r²SCAN gives ordered CdS₀.₅Se₀.₅ [Cm] (Cm order with 44% unlike pairs) a formation energy of -0.77 eV/atom.

PET-OMat-S+D3(BJ) (machine-learned potential) predicts that GaBNAs [P-6m2] has a formation energy of 0.19 eV/atom.

r²SCAN predicts that ZrTa [P-3m1] (remark: doubtful: it includes the strain energy of another functional's geometry) has a formation energy of 0.29 eV/atom.

PET-MAD-S 1.6 (machine-learned potential) predicts that D022 HfAl₃ has a formation energy of -0.42 eV/atom.

As measured, TiH2 (Fm-3m) has a formation enthalpy of -144.4 kJ/mol, or -0.4987 eV/atom (powder, experimental value quoted from a compilation). PET-OMat-S (machine-learned potential) gives δ-TiH₂ a formation energy of -0.51 eV/atom.

r²SCAN predicts that Zr₂CH [R-3m] (remark: doubtful: it includes the strain energy of another functional's geometry) has a formation energy of -0.79 eV/atom.

GGA-PBE gives AgBO2 [I-42d] a formation energy of -1.38 eV/atom.

GGA-PBEsol predicts that pyrochlore Cd₂Ru₂O₇ (remark: doubtful) has a formation energy of -1.07 eV/atom.

DFT-LDA gives Cd4Hg2STe5 [P3m1] a formation energy of -0.30 eV/atom.

rVV10 gives Ge₂SbInS₅ [P3m1] a formation energy of -0.45 eV/atom.

DFT-LDA gives CdAl₂SiO₆ [P-3m1] (remark: doubtful: it includes the strain energy of another functional's geometry) a formation energy of -2.50 eV/atom.

PET-MAD-S 1.6 (machine-learned potential) predicts that Zn₄CdSeTe₄ [P4mm] has a formation energy of -0.03 eV/atom.

GGA-PBEsol gives AgInGe₂O₆ [R-3] a formation energy of -1.35 eV/atom.

GGA-PBE predicts that Hf₃NbN₄ [C2/m] (C2/m order with 46% unlike pairs) has a formation energy of -1.59 eV/atom.

GGA-PBE predicts that YLuSi2O7 [C2] has a formation energy of -3.17 eV/atom.

PET-OMat-S (machine-learned potential) predicts that ZnSnN₂ [R3m] has a formation energy of 0.08 eV/atom.

PBE+U predicts that MnNiMo₂O₈ [C2/m] has a formation energy of -1.96 eV/atom.

r²SCAN predicts that Na6CO [P-6m2] (remark: doubtful: it includes the strain energy of another functional's geometry) has a formation energy of 0.10 eV/atom.

In experiments on GaTe (C2/m), the formation enthalpy is -78.8 kJ/mol (298 K, calorimetry). PET-MAD-S 1.6 (machine-learned potential) predicts that rock-salt GaTe [Fm-3m] (remark: doubtful: it includes the strain energy of another functional's geometry) has a formation energy of -0.24 eV/atom.

AM05 gives Sr₂GaNbO₆ [P4/mmm] (remark: doubtful: it includes the strain energy of another functional's geometry) a formation energy of -2.85 eV/atom.

GGA-PBEsol predicts that Y2PbTiO6 [R32] has a formation energy of -2.72 eV/atom.

Experiment gives V2C (phase not stated) a formation enthalpy of -147.4 kJ/mol. AM05 gives V₂C [P-3m1] (remark: doubtful: it includes the strain energy of another functional's geometry) a formation energy of -0.53 eV/atom.

BLYP gives PdAuSn₂ [P-3m1] a formation energy of -0.29 eV/atom.

r²SCAN gives InGaAl₂Se₆ [Cm] (remark: doubtful: it includes the strain energy of another functional's geometry) a formation energy of -0.75 eV/atom.

PW91 gives Sn₂HfTiO₆ [Amm2] a formation energy of -2.40 eV/atom.

PET-OMat-S (machine-learned potential) gives Ga₂AlSb₃ [Cm] a formation energy of -0.14 eV/atom.

LAK predicts that Na₂O₆IBr [Cm] (remark: doubtful: it includes the strain energy of another functional's geometry) has a formation energy of -0.86 eV/atom.

MACE-MPA-0 (machine-learned potential) gives InLiO [C2/m] a formation energy of -1.19 eV/atom.

LAK gives ScInAlN₃ [C2/m] (remark: doubtful: it includes the strain energy of another functional's geometry) a formation energy of -0.93 eV/atom.

GGA-PBE predicts that TiSi₂O₆ [C222] (C222 order with 33% unlike pairs) has a formation energy of -2.77 eV/atom.

r2SCAN+rVV10 predicts that ordered InSe₀.₅S₀.₅ [P-6m2] (remark: doubtful: it includes the strain energy of another functional's geometry) has a formation energy of -0.69 eV/atom.

PET-OMAD-S+D3(BJ) (machine-learned potential) gives ordered WS₀.₅Se₁.₅ [P-6m2] (P-6m2 order with 15% unlike pairs) a formation energy of -0.68 eV/atom.